When Hf$_3$TaSe$_6$Te$_2$ (P2/m) is calculated with r2SCAN+rVV10, the unit-cell edge length a is 6.468 Å, the b lattice parameter is 3.721 Å, the unit-cell edge length c is 12.86 Å, the calculated density is 7.754 g/cm³, the ⟨d$_{NN}$⟩ is 2.676 Å and the conventional-cell β is 90.44 °.

We ran r²SCAN on Pt3Cu2 (R-3m) (at 12 GPa) and found that its unit-cell edge length a is 2.680 Å, its unit-cell edge length c is 32.15 Å, its calculated density is 17.75 g/cm³, its ⟨d$_{NN}$⟩ is 2.590 Å, its min. Cu–1NN distance is 2.587 Å and its maximum distance from Cu to its first-shell neighbors is 2.680 Å.

When AgLi$_2$LaP$_2$ (P$\bar{3}$m1) (uniaxial strain ε = -3% along [0001]) is calculated with HSE06, the unit-cell edge length a is 4.297 Å, the unit-cell edge length c is 6.672 Å, the calculated density is 5.020 g/cm³, the ⟨d$_{NN}$⟩ is 2.660 Å, the min. P–1NN distance is 2.573 Å and the maximum distance from P to its first-shell neighbors is 3.011 Å.

We ran r²SCAN on Pd$_2$AuAl (P4/mmm) and found that its unit-cell edge length a is 2.930 Å, its unit-cell edge length c is 7.058 Å, its calculated density is 11.97 g/cm³ and its ⟨d$_{NN}$⟩ is 2.649 Å.

We ran r²SCAN on Nb$_2$Ni$_4$Al$_3$Ge$_3$ (I4/mmm) (at 5 GPa) and found that its unit-cell edge length a is 3.999 Å, its unit-cell edge length c is 19.57 Å, its calculated density is 7.634 g/cm³, its ⟨d$_{NN}$⟩ is 2.521 Å, its min. Nb–1NN distance is 2.814 Å and its maximum distance from Nb to its first-shell neighbors is 2.855 Å.

We ran r²SCAN on anhydrite (CaSO$_4$) (uniaxial strain ε = -1.6% along [100]) and found that its unit-cell edge length a is 6.894 Å, its b lattice parameter is 6.230 Å, its unit-cell edge length c is 7.015 Å, its calculated density is 3.002 g/cm³, its ⟨d$_{NN}$⟩ is 1.623 Å and its min. S–1NN distance is 1.478 Å. In the lab, CaSO4 (Cmcm) shows a = 6.97, b = 6.23, c = 6.98 Å (diffraction, on the paper's own axes). In the lab, unstrained CaSO4 (anhydrite, Cmcm) shows a density of 3 g/cm³ (from specific gravity).

We ran r2SCAN+D3(BJ) on VF$_2$Cl$_2$ (P2/c) (at 1.5 GPa) and found that its unit-cell edge length a is 4.994 Å, its unit-cell edge length c is 4.799 Å, its calculated density is 3.001 g/cm³, its ⟨d$_{NN}$⟩ is 1.941 Å and its relative change in volume ΔV/V$_0$ is -8.451 %.

We ran r²SCAN on Al$_2$GeS (I$\bar{4}$2d) and found that its unit-cell edge length a is 5.563 Å, its unit-cell edge length c is 11.32 Å, its calculated density is 3.009 g/cm³ and its ⟨d$_{NN}$⟩ is 2.420 Å.

We ran r²SCAN on NaMgAs (R$\bar{3}$m) and found that its unit-cell edge length a is 4.523 Å, its unit-cell edge length c is 23.47 Å, its calculated density is 2.928 g/cm³ and its ⟨d$_{NN}$⟩ is 2.758 Å.

When BaAg$_2$Sn$_3$ (P6/mmm) is calculated with PBEsol, the unit-cell edge length a is 6.350 Å, the unit-cell edge length c is 4.489 Å, the calculated density is 7.512 g/cm³ and the ⟨d$_{NN}$⟩ is 3.026 Å.

When Sc$_6$CuAuIn$_4$ (I4/mmm) is calculated with r²SCAN, the unit-cell edge length a is 4.718 Å, the unit-cell edge length c is 22.66 Å, the calculated density is 6.515 g/cm³, the ⟨d$_{NN}$⟩ is 2.982 Å, the min. Sc–1NN distance is 2.868 Å and the maximum distance from Sc to its first-shell neighbors is 3.336 Å.

We ran r²SCAN on ordered Ga$_{0.5}$Al$_{0.5}$As$_{0.5}$Sb$_{0.5}$ (P3m1) and found that its unit-cell edge length a is 4.163 Å, its unit-cell edge length c is 6.880 Å, its calculated density is 4.717 g/cm³, its ⟨d$_{NN}$⟩ is 2.514 Å, its min. Al–1NN distance is 2.516 Å and its maximum distance from Al to its first-shell neighbors is 2.682 Å.

We ran r²SCAN on Sn2GeSi2 (R-3m) (+0.8% biaxial strain in the (0001) plane) and found that its unit-cell edge length a is 4.215 Å, its unit-cell edge length c is 51.75 Å, its calculated density is 4.582 g/cm³, its ⟨d$_{NN}$⟩ is 2.506 Å, its min. Sn–1NN distance is 2.593 Å and its maximum distance from Sn to its first-shell neighbors is 2.831 Å.

We ran r²SCAN on BaSr2ZrAl2O9 (P-3m1) (-1% biaxial strain in the (0001) plane) and found that its unit-cell edge length a is 5.519 Å, its unit-cell edge length c is 6.905 Å, its calculated density is 5.486 g/cm³, its ⟨d$_{NN}$⟩ is 2.082 Å, its min. Zr–1NN distance is 2.067 Å and its maximum distance from Zr to its first-shell neighbors is 2.067 Å.

We ran HSE06 on BaS$_3$ (P$\bar{4}$2$_1$m) ((001) plane strained biaxially by +1.5%) and found that its unit-cell edge length a is 7.003 Å, its unit-cell edge length c is 4.170 Å, its calculated density is 3.792 g/cm³, its ⟨d$_{NN}$⟩ is 2.358 Å, its min. S–1NN distance is 2.061 Å and its maximum distance from S to its first-shell neighbors is 2.061 Å. Experimentally, unstrained BaS3 (P-421m) has a = 6.871, c = 4.168 Å (single crystal, X-ray diffraction) and a density of 3.94 g/cm³.

We ran r²SCAN on Mg$_2$ZnS$_3$ (Cc) and found that its unit-cell edge length a is 6.821 Å, its b lattice parameter is 11.83 Å, its unit-cell edge length c is 6.812 Å, its calculated density is 2.690 g/cm³, its ⟨d$_{NN}$⟩ is 2.378 Å and its conventional-cell β is 109.3 °.

We ran r²SCAN on β-MoB (Cmcm) ((100) plane strained biaxially by +1.2%) and found that its unit-cell edge length a is 3.121 Å, its b lattice parameter is 8.598 Å, its unit-cell edge length c is 3.120 Å, its calculated density is 8.471 g/cm³, its ⟨d$_{NN}$⟩ is 2.094 Å and its min. Mo–1NN distance is 2.324 Å. When MoB (Cmcm) is measured, a = 3.142, b = 8.496, c = 3.072 Å (on the paper's own axes). When unstrained MoB (β, Cmcm) is measured, the density is 8.4 g/cm³.

We ran r²SCAN on Mn$_2$CoZn (P4mm) and found that its unit-cell edge length a is 2.991 Å, its unit-cell edge length c is 6.016 Å, its calculated density is 7.225 g/cm³ and its ⟨d$_{NN}$⟩ is 2.528 Å.

When Ag$_2$Zn (I4/mmm) is calculated with r²SCAN, the unit-cell edge length a is 2.883 Å, the unit-cell edge length c is 11.64 Å, the calculated density is 9.646 g/cm³, the ⟨d$_{NN}$⟩ is 2.756 Å, the min. Zn–1NN distance is 2.756 Å and the maximum distance from Zn to its first-shell neighbors is 2.883 Å.

When AsSeCl (C2/m) (at 4 GPa) is calculated with rVV10, the unit-cell edge length a is 11.96 Å, the b lattice parameter is 3.702 Å, the unit-cell edge length c is 6.334 Å, the calculated density is 4.578 g/cm³, the ⟨d$_{NN}$⟩ is 2.634 Å and the min. Se–1NN distance is 2.568 Å.

When ordered Ta$_{0.5}$Nb$_{0.5}$P (Pmm2) ((010) plane strained biaxially by +1.5%) is calculated with r²SCAN, the unit-cell edge length a is 3.381 Å, the b lattice parameter is 3.292 Å, the unit-cell edge length c is 11.60 Å, the calculated density is 8.637 g/cm³, the ⟨d$_{NN}$⟩ is 2.547 Å and the min. Ta–1NN distance is 2.537 Å.

We ran PBEsol on CdAs2 (I4122) (at 3 GPa) and found that its unit-cell edge length a is 7.751 Å, its unit-cell edge length c is 4.644 Å, its calculated density is 6.244 g/cm³, its ⟨d$_{NN}$⟩ is 2.510 Å, its min. As–1NN distance is 2.445 Å and its maximum distance from As to its first-shell neighbors is 2.638 Å. In experiments on CdAs2 (I4122) at ambient pressure, a = 7.954, c = 4.678 Å. In experiments on CdAs2 (tetragonal, I4122) at ambient pressure, the density is 5.64 g/cm³.

We ran r²SCAN on Y$_2$RuNiZn (Imm2) and found that its unit-cell edge length a is 4.113 Å, its b lattice parameter is 8.261 Å, its unit-cell edge length c is 5.614 Å, its calculated density is 7.016 g/cm³, its ⟨d$_{NN}$⟩ is 2.640 Å and its min. Zn–1NN distance is 2.536 Å.

When ordered Mg$_{0.8}$Zn$_{0.2}$Se (R3m) is calculated with HSE06, the unit-cell edge length a is 4.171 Å, the unit-cell edge length c is 51.21 Å, the calculated density is 3.599 g/cm³, the ⟨d$_{NN}$⟩ is 2.542 Å, the min. Mg–1NN distance is 2.559 Å and the maximum distance from Mg to its first-shell neighbors is 2.582 Å.